crystal	symmetry	case	theory	remark	result	experiment
Ba2LaNbO6	C2/m	Cd substituting for Nb, 1 in 4	HSE06	doubtful	calculated widest band gap in the vicinity of the Fermi level 3.367 eV	-
Sc2TiVO6	R3, no. 146	Hf substituting for Sc (Hf_Sc) (site 2 of 2), 25% Hf	HSE06	not the ground state; doubtful	calculated widest band gap in the vicinity of the Fermi level 3.117 eV; calculated energy of the lowest unoccupied state relative to the highest occupied state 1.448 eV; net spin magnetization integrated over the cell 5 μ_B; highest spin moment of any atom 2.524 μ_B	-
CuGaSnSe4	I-4, no. 82	-	HSE06	-	calculated widest band gap in the vicinity of the Fermi level 1.558 eV; calculated energy of the lowest unoccupied state relative to the highest occupied state 1.558 eV	CuGaSnSe4 (tetragonal): band gap = 1.42 eV
Cd2Zn3O5	R-3m	Mn substituting for Zn (site 1 of 2), 1 in 12	revPBE0	doubtful: the result may have an error that comes from the set-up or the analysis	calculated widest band gap in the vicinity of the Fermi level 0.990 eV; calculated energy of the lowest unoccupied state relative to the highest occupied state 0.990 eV	Cd0.4Zn0.6O (alloy, wurtzite, P63mc): optical gap = 2.95 eV (direct, electrodeposited polycrystalline film, optical transmission)
montebrasite (LiHAlPO5)	-	Sb substituting for P (Sb_P), 1 in 4	PBEsol	-	calculated widest band gap in the vicinity of the Fermi level 3.589 eV; calculated energy of the lowest unoccupied state relative to the highest occupied state 3.589 eV	-
tetragonal SrTiO3	I4/mcm	-	RS-DDH	-	calculated widest band gap in the vicinity of the Fermi level 3.569 eV; calculated energy of the lowest unoccupied state relative to the highest occupied state 3.569 eV	band gap = 3.22 eV (perovskite, single crystal, 8 K, photoluminescence)
CdZn5O6	C2/m, no. 12	neutral O self-interstitial (O_i), 24-atom cell	DSH	-	calculated widest band gap in the vicinity of the Fermi level 2.759 eV; calculated energy of the lowest unoccupied state relative to the highest occupied state 2.759 eV	-
YCuPbS3	Pnma, no. 62	Bi substituting for Pb (Bi_Pb), 1 in 8	HSE06	-	calculated widest band gap in the vicinity of the Fermi level 1.045 eV; calculated energy of the lowest unoccupied state relative to the highest occupied state 0.700 eV; net spin magnetization integrated over the cell 1 μ_B; highest spin moment of any atom 0.305 μ_B	-
TiSn3S8	P3m1	As substituting for S (site 6 of 8), 1 in 24	rVV10	doubtful: the moment doesn't fit the electron count, so bands are partly filled on this k-mesh	calculated widest band gap in the vicinity of the Fermi level 0.202 eV; calculated energy of the lowest unoccupied state relative to the highest occupied state 0.000 eV	-
SnSi5N8	Pm, no. 6	Ge substituting for Si (Ge_Si) (site 5 of 5), 1 in 10	evGW0@PBEsol	-	calculated widest band gap in the vicinity of the Fermi level 4.840 eV; calculated energy of the lowest unoccupied state relative to the highest occupied state 4.840 eV	-
Sc7CoCl12	R-3, no. 148	Ti substituting for Sc (Ti_Sc) (next to 5 Cl and 1 Co), 1 in 14	HSE06	-	calculated widest band gap in the vicinity of the Fermi level 0.807 eV; calculated energy of the lowest unoccupied state relative to the highest occupied state 0.807 eV; net spin magnetization integrated over the cell 1 μ_B; highest spin moment of any atom 1.019 μ_B	-
germylpotassium	P2_1/m, no. 11	In substituting for Ge (In_Ge), 1 in 6	LDA	doubtful	calculated widest band gap in the vicinity of the Fermi level 1.086 eV	-
Gd2ZnO4	C2/m, no. 12	-	HSE06	-	calculated widest band gap in the vicinity of the Fermi level 4.465 eV; calculated energy of the lowest unoccupied state relative to the highest occupied state 4.465 eV; highest spin moment of any atom 6.927 μ_B	-
HfSn4Se10	P-3m1, no. 164	S substituting for Se (S_Se) (site 2 of 5), 10% S	DD-r2SCANH	-	calculated widest band gap in the vicinity of the Fermi level 1.541 eV; calculated energy of the lowest unoccupied state relative to the highest occupied state 1.541 eV	-
Cd5HgTe6	P1, no. 1	neutral vacancy on the Te sublattice (V_Te) (site 2 of 6), 24-atom cell	PBEsol+D3	-	calculated widest band gap in the vicinity of the Fermi level 0.849 eV; calculated energy of the lowest unoccupied state relative to the highest occupied state 0.849 eV	-
H2InPO5	P-1, no. 2	neutral vacancy on the O sublattice (V_O) (site 4 of 5), 36-atom cell	HSE06	-	calculated widest band gap in the vicinity of the Fermi level 5.535 eV; calculated energy of the lowest unoccupied state relative to the highest occupied state 5.535 eV	-
CsK3Au2Sb2	Pm, no. 6	-	AM05	-	calculated widest band gap in the vicinity of the Fermi level 0.857 eV; calculated energy of the lowest unoccupied state relative to the highest occupied state 0.857 eV	-
alpha-tellurium(IV) oxide	-	-	HSE06	-	calculated widest band gap in the vicinity of the Fermi level 4.164 eV; calculated energy of the lowest unoccupied state relative to the highest occupied state 4.164 eV	optical gap = 3.75 eV (α)
CdSiP2	I-42d	Cu substituting for Si, 1 in 10	HSEsol	doubtful: the moment doesn't fit the electron count, so bands are partly filled on this k-mesh	calculated widest band gap in the vicinity of the Fermi level 1.335 eV; calculated energy of the lowest unoccupied state relative to the highest occupied state 0.000 eV; net spin magnetization integrated over the cell 0.750 μ_B; highest spin moment of any atom 0.132 μ_B	undoped CdSiP2 (chalcopyrite, I-42d): band gap = 2.2 eV (298 K)
SrGa2B2O7	Cmcm, no. 63	neutral Ga self-interstitial (Ga_i), 48-atom cell	HSE06	-	calculated widest band gap in the vicinity of the Fermi level 2.187 eV; calculated energy of the lowest unoccupied state relative to the highest occupied state 1.414 eV; net spin magnetization integrated over the cell 1 μ_B; highest spin moment of any atom 0.138 μ_B	-
NaHgBiF6	P3	neutral F vacancy (next to 1 Bi, 8 F, 2 Hg and 1 Na), 27-atom cell	HSE06	-	calculated widest band gap in the vicinity of the Fermi level 2.655 eV; calculated energy of the lowest unoccupied state relative to the highest occupied state 1.346 eV; net spin magnetization integrated over the cell 1 μ_B; highest spin moment of any atom 0.379 μ_B	-
Sc2MnS4	C2/m	Au substituting for Mn, 1 in 4	LC-ωPBE	doubtful	calculated widest band gap in the vicinity of the Fermi level 5.051 eV; calculated energy of the lowest unoccupied state relative to the highest occupied state 5.051 eV	-
In4AlP3Sb2	I-4m2	Ti substituting for In (next to 4 P), 1 in 12	HSE06	-	calculated widest band gap in the vicinity of the Fermi level 1.141 eV; calculated energy of the lowest unoccupied state relative to the highest occupied state 1.141 eV; net spin magnetization integrated over the cell 1 μ_B; highest spin moment of any atom 0.859 μ_B	-
Cd5HgS4Te2	P1, no. 1	neutral vacancy on the S sublattice (V_S) (site 4 of 4), 24-atom cell	HISS	-	calculated widest band gap in the vicinity of the Fermi level 1.774 eV; calculated energy of the lowest unoccupied state relative to the highest occupied state 1.774 eV	-
Al3PAsSb	C222, no. 21	neutral P-on-As antisite (P_As), 72-atom cell	MS1	-	calculated widest band gap in the vicinity of the Fermi level 1.386 eV; calculated energy of the lowest unoccupied state relative to the highest occupied state 1.386 eV	-
indium pyrosilicate	Fd-3m, no. 227	-	optPBE-vdW	-	calculated widest band gap in the vicinity of the Fermi level 2.095 eV; calculated energy of the lowest unoccupied state relative to the highest occupied state 2.095 eV	-
trigonal LN	-	Re substituting for Nb (Re_Nb), 1 in 8	DSH	doubtful	calculated widest band gap in the vicinity of the Fermi level 2.236 eV	undoped LiNbO3 (R3c): optical gap = 3.8 eV (single crystal, approximate, absorption edge at 330 nm)
wurtzite-derived Mg2PN3	-	Be substituting for Mg (Be_Mg), 1 in 16	HSE06	-	calculated widest band gap in the vicinity of the Fermi level 5.192 eV; calculated energy of the lowest unoccupied state relative to the highest occupied state 5.192 eV	undoped Mg2PN3 (Cmc21): band gap = 5.3 eV (powder, N K-edge X-ray emission and absorption spectroscopy)
TiAgF6	P-1, no. 2	-	N12-SX	doubtful	calculated widest band gap in the vicinity of the Fermi level 2.560 eV	-
Hf3TiS5Se3	-	neutral Hf vacancy (site 2 of 3) in a sheet, 36-atom cell	HISS	-	calculated widest band gap in the vicinity of the Fermi level 1.689 eV; calculated energy of the lowest unoccupied state relative to the highest occupied state 1.689 eV	-
Li2ZnSi	F-43m, no. 216	Na substituting for Li (Na_Li) (next to 4 Li and 4 Si), 1 in 16	GW (G0W0@r2SCAN)	-	calculated widest band gap in the vicinity of the Fermi level 0.504 eV; calculated energy of the lowest unoccupied state relative to the highest occupied state 0.504 eV	-
BeLa3AlS7	P6_3, no. 173	-	DD-RSH-CAM	-	calculated widest band gap in the vicinity of the Fermi level 3.318 eV; calculated energy of the lowest unoccupied state relative to the highest occupied state 3.318 eV	-